{"formula": "monoclinic AgSCN", "xc": "HSE06", "high-frequency relative permittivity": 4.12, "refractive index": 2.03, "birefringence magnitude": 0.345, "R (below E_g)": 0.116, "electronic dipole polarizability [Å³ per formula unit]": 8.71}
{"formula": "sulvanite-type Cu3VTe4", "case": "V 2p XPS peak, reference: vanadium, in space group 229", "xc": "r2SCAN", "VBM-referenced binding energy (BE) [eV]": 513.38, "core-level shift [eV]": 1.28, "ΔBE (initial-state contribution) [eV]": 1.03, "relaxation contribution to the binding energy shift [eV]": 0.26}
{"formula": "ordered Mg0.6Hg0.4Se", "sg": "I-4m2, no. 119", "xc": "r²SCAN and r²SCAN+rVV10", "maximum Pockels coefficient r_max [pm/V]": 7.72, "maximum n³r [pm/V]": 120, "max. EO figure of merit n³r/ε_r (ε_r parallel to the field) [pm/V]": 10.5}
{"formula": "weberite-type La3NbO7", "sg": "Pnma, no. 62", "case": "free holes", "xc": "HSE06 with spin–orbit coupling", "maximum power factor divided by relaxation time at room temperature [×10¹⁰ W/(m K² s)]": 8.4, "maximum power factor divided by relaxation time at 600 K [×10¹⁰ W/(m K² s)]": 14, "maximum power factor divided by relaxation time at 900 K [×10¹⁰ W/(m K² s)]": 15}
{"formula": "LuGaO3", "sg": "P63cm, no. 185", "xc": "r2SCAN", "NN Ga–O separation [Å]": 1.89, "NN Lu–O separation [Å]": 2.22}
{"formula": "SrWON2", "sg": "P1", "case": "electrons", "xc": "HSE06 with spin–orbit coupling", "Seebeck coefficient at 600 K and a carrier concentration of 1e+18 cm⁻³ [uV/K]": -609, "Seebeck coefficient at 600 K and a carrier concentration of 1e+19 cm⁻³ [uV/K]": -412, "Seebeck coefficient at 600 K and a carrier concentration of 1e+20 cm⁻³ [uV/K]": -220, "Seebeck coefficient at 600 K and a carrier concentration of 1e+21 cm⁻³ [uV/K]": -54}
{"formula": "MnPS3", "sg": "R-3, no. 148", "xc": "PBEsol+U", "static relative permittivity": 9.3}
{"formula": "CaCoFeF6", "sg": "P42nm, no. 102", "xc": "r²SCAN+U and HSE06", "peak electromechanical coupling k² of the shear thickness mode [%]": 0.5, "maximum e_31,f of a clamped film [C/m²]": 0.13, "maximum piezoelectric energy-harvesting figure of merit (FOM) [GPa]": 0.26}
{"formula": "α-ZnSO4", "case": "CB electrons", "xc": "HSE06 with spin–orbit coupling", "Seebeck coefficient at 600 K and a carrier concentration of 1e+18 cm⁻³ [uV/K]": -486, "Seebeck coefficient at 600 K and a carrier concentration of 1e+19 cm⁻³ [uV/K]": -291, "Seebeck coefficient at 600 K and a carrier concentration of 1e+20 cm⁻³ [uV/K]": -118}
{"formula": "BaCaPb", "sg": "Pnma, no. 62", "case": "calculated at 300 K", "xc": "r2SCAN", "median phonon mean free path for heat conduction [nm]": 28, "median v_g (heat carriers) [km/s]": 1.3, "median heat-carrier lifetime [ps]": 22}
{"formula": "α-MoSi2", "case": "free holes", "xc": "r²SCAN with spin–orbit coupling", "remark": "The undoped crystal's own electrons and holes change the coefficient by 10 μV/K or more up to 10²¹ per cm³ at 300 K, up to 10²¹ at 600 K and up to 10²¹ at 900 K, and the second set's often at heavier doping and lower temperature too. Those values hang on the overlap, and on giving electrons and holes the same relaxation time. HSE06 gives these bands no gap", "maximum power factor divided by relaxation time at room temperature [×10¹⁰ W/(m K² s)]": 0.012, "maximum power factor divided by relaxation time at 600 K [×10¹⁰ W/(m K² s)]": 0.17, "maximum power factor divided by relaxation time at 900 K [×10¹⁰ W/(m K² s)]": 1.0}
{"formula": "Hf2Zn", "sg": "I4/mmm, no. 139", "xc": "r2SCAN", "Drude plasma frequency in the a direction [eV]": 4.8, "Drude plasma energy ħω_p in the c direction [eV]": 3.3}
{"formula": "Hg5Te4S", "sg": "R3m", "case": "S 2p core level, reference: 2H-TaS2, in space group 194", "xc": "r2SCAN", "XPS binding energy referenced to E_F [eV]": 161.36, "core-level shift [eV]": 0.55, "ΔBE (initial-state contribution) [eV]": 0.77, "relaxation contribution to the binding energy shift [eV]": -0.23}
{"formula": "BaMgH4", "sg": "Cmcm, no. 63", "case": "CB electrons", "xc": "HSE06 with spin–orbit coupling", "maximum power factor divided by relaxation time at room temperature [×10¹⁰ W/(m K² s)]": 10, "maximum power factor divided by relaxation time at 600 K [×10¹⁰ W/(m K² s)]": 29, "maximum power factor divided by relaxation time at 900 K [×10¹⁰ W/(m K² s)]": 51}
{"formula": "Na4MgGe2Se6", "sg": "C2", "xc": "r2SCAN", "electron Fröhlich parameter α_e": 2.16, "polaron binding energy for electrons [meV]": 59, "conduction-band polaron mass [m₀]": 1.2, "Fröhlich polaron coupling constant for holes": 2.87, "E_b (hole polaron) [meV]": 79, "polaronic hole mass [m₀]": 2.7}
{"formula": "LaZn2PN4", "sg": "I-42m, no. 121", "xc": "HSE06", "high-frequency relative permittivity": 5.81, "refractive index": 2.41, "birefringence magnitude": 0.098, "R (below E_g)": 0.171, "electronic dipole polarizability [Å³ per formula unit]": 14.0}
{"formula": "Bi3InO6", "sg": "R-3, no. 148", "case": "CB electrons", "xc": "HSE06 with spin–orbit coupling", "Seebeck coefficient at 600 K and a carrier concentration of 1e+18 cm⁻³ [uV/K]": -708, "Seebeck coefficient at 600 K and a carrier concentration of 1e+19 cm⁻³ [uV/K]": -510, "Seebeck coefficient at 600 K and a carrier concentration of 1e+20 cm⁻³ [uV/K]": -314, "Seebeck coefficient at 600 K and a carrier concentration of 1e+21 cm⁻³ [uV/K]": -136}
{"formula": "CuAlTeS", "sg": "I212121, no. 24", "case": "calculated at 300 K", "xc": "r2SCAN", "phonon frequency at which cumulative κ_lat reaches 50% of the total [1/cm]": 36, "phonon frequency at which cumulative κ_lat reaches 90% of the total [1/cm]": 55}
{"formula": "ordered BeGe0.5Si0.5P2", "sg": "I-4, no. 82", "xc": "r2SCAN", "remark": "signs depend on the cell's orientation", "electrooptic constant r63 [pm/V]": -1.08, "electrooptic constant r41 [pm/V]": -0.98, "electrooptic constant r51 [pm/V]": 0.03, "electrooptic constant r13 [pm/V]": -0.01}
{"formula": "CsCuZrSe3", "sg": "Cmcm, no. 63", "xc": "r²SCAN with spin–orbit coupling", "remark": "The undoped crystal's own electrons and holes change the coefficient by 10 μV/K or more up to 10¹⁹ per cm³ at 600 K and up to 10¹⁹ at 900 K, and the second set's often at heavier doping and lower temperature too. Those values hang on the gap, and on giving electrons and holes the same relaxation time. r2SCAN usually makes a gap too narrow. HSE06 gives these bands a gap of 0.95 eV", "300 K intrinsic carrier concentration [cm⁻³]": 3.3e+15, "600 K intrinsic carrier concentration [cm⁻³]": 1.1e+18, "900 K intrinsic carrier concentration [cm⁻³]": 9.6e+18}
{"formula": "rock-salt NaF", "sg": "Fm-3m, no. 225", "observed": "highest zone-centre phonon = 250.5 cm⁻¹", "xc": "r2SCAN", "remark": "without LO-TO splitting", "maximum zone-center phonon frequency (no LO-TO splitting) [1/cm]": 262}
{"formula": "ZnB2C8N8", "sg": "P-3m1, no. 164", "xc": "r²SCAN+rVV10 and r²SCAN", "electron Fröhlich parameter α_e": 4.04, "polaron binding energy for electrons [meV]": 116, "conduction-band polaron mass [m₀]": 4.2, "Fröhlich polaron coupling constant for holes": 6.47, "average energy of the polar longitudinal-optic modes [meV]": 27}
{"formula": "BiScSe3", "sg": "R3m, no. 160", "xc": "HSE06 with spin–orbit coupling", "σ_aa/τ at zero doping and T = 300 K [×10¹⁸ per Ω m s]": 4.3e-06, "σ_aa/τ at zero doping and T = 600 K [×10¹⁸ per Ω m s]": 0.0058, "σ_aa/τ at zero doping and T = 900 K [×10¹⁸ per Ω m s]": 0.087, "intrinsic σ/τ along c at room temperature [×10¹⁸ per Ω m s]": 4.8e-06, "intrinsic σ/τ along c at 600 K [×10¹⁸ per Ω m s]": 0.0052, "intrinsic σ/τ along c at 900 K [×10¹⁸ per Ω m s]": 0.065}
{"formula": "dolomite-type BaTi(BO3)2", "case": "calculated at 300 K", "xc": "r2SCAN", "median phonon mean free path for heat conduction [nm]": 2.1, "median v_g (heat carriers) [km/s]": 3.1, "median heat-carrier lifetime [ps]": 0.68}